Computed values

* hexagonal La<sub>2</sub>O<sub>3</sub>: PBE0@PBE calculated band-gap energy 6.47 eV; vs lab value: band gap 5.4 eV (single crystal, optical absorption edge)
* Pd2Co3Ni2 (R3m): EAM (force field) volume 12.4 Å3/atom
* YScTi<sub>2</sub>V<sub>2</sub>Ir<sub>4</sub> (C222), under biaxial strain of -4.5% in the (001) plane: LDA calculated band-gap energy 0.00 eV
* CoPt7 (I4/mmm), +1.6% biaxial strain in the (001) plane, other dimensions held: r2SCAN net magnetization 0.49 Bohr magnetons per atom
* BaSrRhH<sub>5</sub> (Imm2), under uniaxial strain of -1.2% in the [100] direction: vdW-DF-cx volume 14.5 Å3/atom
* C7H13ClN2O5 (P21/c), +2.4% shear strain between [001] and [010]: HSE06+D3(BJ) calculated band-gap energy 6.36 eV
* Y<sub>2</sub>AuPd<sub>3</sub> (P4mm), under uniaxial strain of +1% in the [100] direction: PBEsol volume 19.0 Å3/atom
* Mn<sub>4</sub>CoIr<sub>7</sub> (C2), keeping the Ru<sub>4</sub>CoIr<sub>7</sub> lattice: PBEsol (remark: doubtful) net magnetization 0.46 Bohr magnetons per atom
* TiIrRhGa (I-4m2): RPA@r2SCAN formation energy per atom -0.88 eV per atom
* Zr<sub>2</sub>PdCu<sub>3</sub>Al<sub>2</sub> (P3m1): HSE06 volume 15.9 Å3/atom
* LaLuAl<sub>2</sub>O<sub>6</sub> (P-3m1), 10 GPa: HSE06 calculated band-gap energy 5.33 eV
* W<sub>4</sub>Se<sub>5</sub>S<sub>3</sub> (Cm): GLLB-SC (remark: doubtful) average electron effective mass 0.53 mₑ
* Sc4N2Se3 (C2/m): r2SCAN formation energy per atom -2.01 eV per atom
* AuBiTe (C2/c), under biaxial strain of +1.6% in the (001) plane: r2SCAN strain energy per atom 3.154 meV per atom, mean in-plane stress σ<sub>∥</sub> (positive = tensile) 1.021 GPa
* Ta3TeSe5 (Cm): PET-OMat-S (machine-learned potential) (remark: doubtful: it includes the strain energy of another functional's geometry) formation energy per atom -0.72 eV per atom
* BaSr<sub>2</sub>RuSb<sub>2</sub>O<sub>6</sub> (P3m1), under biaxial strain of +1% in the (0001) plane: PBEsol density of states within about 0.4 eV of the Fermi energy 0.380 states/eV per atom, strain energy per atom 1.840 meV per atom, mean in-plane stress σ<sub>∥</sub> (positive = tensile) 1.981 GPa